How well do first-principles methods describe NdPdP (P63/mmc)?

Volume. Calculations give 20.2 Å³/atom with r2SCAN meta-GGA. Measurements give 19.54 Å³/atom (293 K, diffraction).